formula, symmetry, method, result, lab value
Ga2SiF6, Pnnm, DFT-r2SCAN, band gap pressure coefficient -117 meV/GPa; theoretical ∂Eg/∂(ln V) 1.54 eV; theoretical slope of the minimum direct gap vs. ln(V/V0) 1.36 eV; bulk modulus 13.1 GPa, -
K3SbO3, P213, DFT-r2SCAN, band gap pressure coefficient 81.0 meV/GPa; theoretical ∂Eg/∂(ln V) -1.88 eV; theoretical slope of the minimum direct gap vs. ln(V/V0) -1.90 eV; bulk modulus 23.2 GPa, -
C6H4CuN6O2, "P2_1/m, No. 11", r2SCAN+rVV10, "band gap pressure coefficient 52.0 meV/GPa; theoretical ∂Eg/∂(ln V) -1.05 eV; theoretical slope of the minimum direct gap vs. ln(V/V0) -0.85 eV; normalized volume derivative of the magnetic moment, (V/M)(dM/dV) 0.03; bulk modulus 20.2 GPa", -
K2 N2 O5 Rb2, "Immm, No. 71", DFT-r2SCAN, band gap pressure coefficient -117 meV/GPa; theoretical ∂Eg/∂(ln V) 2.31 eV; theoretical slope of the minimum direct gap vs. ln(V/V0) 1.85 eV; bulk modulus 19.8 GPa, -
Ba1 Mg2 P2, "Fddd, No. 70", r2SCAN+rVV10, band gap pressure coefficient -17.1 meV/GPa; theoretical ∂Eg/∂(ln V) 0.92 eV; theoretical slope of the minimum direct gap vs. ln(V/V0) 0.87 eV; bulk modulus 54.0 GPa, -
As2 O1 S2, "P1, No. 1", r2SCAN+rVV10, band gap pressure coefficient -120 meV/GPa; theoretical ∂Eg/∂(ln V) 2.13 eV; theoretical slope of the minimum direct gap vs. ln(V/V0) 1.97 eV; bulk modulus 17.8 GPa, -
Cs1 Mo2 O8 V1, "P-3m1, No. 164", r2SCAN+U, "band gap pressure coefficient -27.1 meV/GPa; theoretical ∂Eg/∂(ln V) 0.65 eV; theoretical slope of the minimum direct gap vs. ln(V/V0) 0.65 eV; normalized volume derivative of the magnetic moment, (V/M)(dM/dV) 0.03; bulk modulus 24.0 GPa", -
bismuth(III) selenide, "P2_1/m, No. 11", r2SCAN+rVV10, band gap pressure coefficient -83.2 meV/GPa; theoretical ∂Eg/∂(ln V) 2.06 eV; theoretical slope of the minimum direct gap vs. ln(V/V0) 2.74 eV; bulk modulus 24.8 GPa, "Bi2Se3 (R-3m): bulk modulus 32.9 GPa (powder, equation-of-state fit)"
YBi2NiO6, R3, r2SCAN+U, "band gap pressure coefficient 12.9 meV/GPa; theoretical ∂Eg/∂(ln V) -1.53 eV; theoretical slope of the minimum direct gap vs. ln(V/V0) -0.38 eV; normalized volume derivative of the magnetic moment, (V/M)(dM/dV) 0.05; bulk modulus 118 GPa", -
C6H6CrN4S2, P212121, r2SCAN+rVV10, "band gap pressure coefficient -140 meV/GPa; theoretical ∂Eg/∂(ln V) 1.86 eV; theoretical slope of the minimum direct gap vs. ln(V/V0) 1.83 eV; normalized volume derivative of the magnetic moment, (V/M)(dM/dV) 0.06; bulk modulus 13.3 GPa", -
F6 Rh1 Y1, "R-3, No. 148", DFT-r2SCAN, band gap pressure coefficient 21.1 meV/GPa; theoretical ∂Eg/∂(ln V) -0.29 eV; theoretical slope of the minimum direct gap vs. ln(V/V0) -0.84 eV; bulk modulus 13.7 GPa, -
Li16 N8 Nb2 O1, "R-3, No. 148", DFT-r2SCAN, band gap pressure coefficient 6.4 meV/GPa; theoretical ∂Eg/∂(ln V) -0.56 eV; theoretical slope of the minimum direct gap vs. ln(V/V0) -0.80 eV; bulk modulus 86.6 GPa, -
B3 O9 Rb1 Sr4, "Ama2, No. 40", DFT-r2SCAN, band gap pressure coefficient 74.7 meV/GPa; theoretical ∂Eg/∂(ln V) -6.26 eV; theoretical slope of the minimum direct gap vs. ln(V/V0) -6.15 eV; bulk modulus 83.8 GPa, -
Ba1 Mo1 O8 P2, "P-3, No. 147", r2SCAN+U, "band gap pressure coefficient 50.1 meV/GPa; theoretical ∂Eg/∂(ln V) -2.70 eV; theoretical slope of the minimum direct gap vs. ln(V/V0) -1.24 eV; normalized volume derivative of the magnetic moment, (V/M)(dM/dV) 0.03; bulk modulus 54.0 GPa", -
Mg1 Te4 Y2, "C2/m, No. 12", r2SCAN+rVV10, band gap pressure coefficient -95.0 meV/GPa; theoretical ∂Eg/∂(ln V) 3.76 eV; theoretical slope of the minimum direct gap vs. ln(V/V0) 3.56 eV; bulk modulus 39.5 GPa, -
C12H8CdCl2N2, "C2/c, No. 15", r2SCAN+rVV10, band gap pressure coefficient -110 meV/GPa; theoretical ∂Eg/∂(ln V) 1.47 eV; theoretical slope of the minimum direct gap vs. ln(V/V0) 1.06 eV; bulk modulus 13.4 GPa, -
SrCuMg(PO4)2, P-1, DFT-r2SCAN, "band gap pressure coefficient 3.8 meV/GPa; theoretical ∂Eg/∂(ln V) -0.35 eV; theoretical slope of the minimum direct gap vs. ln(V/V0) -0.35 eV; normalized volume derivative of the magnetic moment, (V/M)(dM/dV) 0.01; bulk modulus 92.9 GPa", -
C14H20CaO2, "Fdd2, No. 43", r2SCAN+rVV10, band gap pressure coefficient -59.7 meV/GPa; theoretical ∂Eg/∂(ln V) 0.70 eV; theoretical slope of the minimum direct gap vs. ln(V/V0) 0.55 eV; bulk modulus 11.7 GPa, -
S4 Se4 Si1 V4, "F-43m, No. 216", DFT-r2SCAN, "band gap pressure coefficient -25.2 meV/GPa; theoretical ∂Eg/∂(ln V) 1.38 eV; theoretical slope of the minimum direct gap vs. ln(V/V0) 0.52 eV; normalized volume derivative of the magnetic moment, (V/M)(dM/dV) 1.45; bulk modulus 54.6 GPa", -
Rb3NaPbO4, P21/c, DFT-r2SCAN, band gap pressure coefficient 50.4 meV/GPa; theoretical ∂Eg/∂(ln V) -1.69 eV; theoretical slope of the minimum direct gap vs. ln(V/V0) -1.65 eV; bulk modulus 33.6 GPa, -
Ge1 In2 Na2 S6, "Cc, No. 9", r2SCAN+rVV10, band gap pressure coefficient -82.3 meV/GPa; theoretical ∂Eg/∂(ln V) 1.94 eV; theoretical slope of the minimum direct gap vs. ln(V/V0) 1.94 eV; bulk modulus 23.6 GPa, -
Ba1 La4 O8 Sr1, "Pmc2_1, No. 26", DFT-r2SCAN, band gap pressure coefficient -34.1 meV/GPa; theoretical ∂Eg/∂(ln V) 2.40 eV; theoretical slope of the minimum direct gap vs. ln(V/V0) 2.30 eV; bulk modulus 70.2 GPa, -
CoOs(NH3)6(SCN)6, P-1, r2SCAN+rVV10, band gap pressure coefficient -27.4 meV/GPa; theoretical ∂Eg/∂(ln V) 0.60 eV; theoretical slope of the minimum direct gap vs. ln(V/V0) 0.23 eV; bulk modulus 21.9 GPa, -
O4 V1 Zr1, "P2_1/c, No. 14", r2SCAN+U, "band gap pressure coefficient -6.7 meV/GPa; theoretical ∂Eg/∂(ln V) 1.49 eV; theoretical slope of the minimum direct gap vs. ln(V/V0) 1.10 eV; normalized volume derivative of the magnetic moment, (V/M)(dM/dV) 0.66; bulk modulus 222 GPa", -